Crystal; Space group; Case; Method; Remark; Volume [Å^3/atom]; lab value
MgCdZnHgSe4; Pm; 2 + 2 superlattice; DFT-r2SCAN; -; 26.7; -
Al2SeSCl2; Pm; -; PET-OMAD-S+D3(BJ) (machine-learned potential); -; 23.2; -
InAgSeS; R-3m; m/n superlattice, m = 2, n = 2; DFT-PBEsol; -; 20.4; -
CaSrGe2O6; Pmma; m/n superlattice, m = 2, n = 2; rigid-ion Morse (force field); -; 10.9; -
SnPb3Se2S2; Pmm2; m/n superlattice, m = 1, n = 1; PET-OMAD-S (machine-learned potential); doubtful; 26.6; -
BiCs2SbTe4; Pm; m/n superlattice, m = 1, n = 1; PET-OMat-S (machine-learned potential); -; 41.4; -
In2Cu2PtPdZr2; Pmmm; m/n superlattice, m = 2, n = 2; DFT-PBEsol; -; 16.9; -
MoW; P4/nmm; 2 + 2 superlattice; OFR2; -; 15.6; -
galena (PbS); Fm-3m; -; DFT-PBEsol; -; 25.7; volume = 25.86 Å³/atom (120 K, diffraction)
Ni6SnMn; P4/mmm; m/n superlattice, m = 1, n = 1; r2SCAN+rVV10; doubtful; 11.8; -
WMoP2Br2; P3m1; -; rev-vdW-DF2; -; 19.0; -
In2PdCuAu6; P3m1; m/n superlattice, m = 2, n = 2; PET-OMat-S (machine-learned potential); -; 20.1; -
BiTaTi; P4/nmm; -; SevenNet-0 (machine-learned potential); -; 20.0; -
Ga2CuNi3TiHf; P3m1; m/n superlattice, m = 1, n = 1; PET-OMat-S (machine-learned potential); -; 14.1; -
Pt4La; I4/mmm; -; DFT-r2SCAN; -; 19.2; -
PdNiCo2Hf4; Pmm2; m/n superlattice, m = 2, n = 2; PET-OMat-S (machine-learned potential); -; 16.7; -
SnCu4Sc; F-43m; -; PET-OMat-S (machine-learned potential); -; 15.0; -
Ta5VPdAu; Pmm2; 1 + 1 superlattice; DFT-r2SCAN; -; 17.0; -
CsKV2N4; F-43m; -; DFT-r2SCAN; -; 17.7; -
GaAlCo4Fe2; P4/mmm; m/n superlattice, m = 1, n = 1; DFT-r2SCAN; -; 11.3; -
Cu3Hf2; P4/nmm; -; SevenNet-0 (machine-learned potential); -; 16.0; -
Cu2C2N2SeS; P3m1; 2 + 2 superlattice; DFT-r2SCAN; -; 18.3; -
Ba4Sb2Sn2AsP; Pm; m/n superlattice, m = 1, n = 1; DFT-r2SCAN; -; 38.7; -
Sr2Pt6BC; P4mm; 2 + 2 superlattice; DFT-HSE06; -; 16.3; -
Al2SbAs; P-421m; 2 + 2 superlattice; PBEsol+D3(BJ); -; 26.4; -
CuIrTi2Zr2; P4/mmm; m/n superlattice, m = 1, n = 1; r2SCAN+SOC; -; 17.3; -
B19 TiAu; Pmma; -; HISS; doubtful; 16.9; TiAu (Pm-3m): volume = 17.23 Å³/atom (diffraction)
GaAlCo2Ge2; P21/c; m/n superlattice, m = 2, n = 2; DFT-r2SCAN; -; 14.3; -
zircon-type gadolinium arsenate; -; -; DFT-r2SCAN; -; 13.6; -
rutile titanium dioxide; -; -; DFT-PBEsol; -; 10.3; volume = 10.41 Å³/atom (diffraction)
CrVB2; C2/m; m/n superlattice, m = 2, n = 2; DFT-r2SCAN; -; 8.6; -
TiNbBi; P4/nmm; -; DFT-HSE06; -; 19.4; -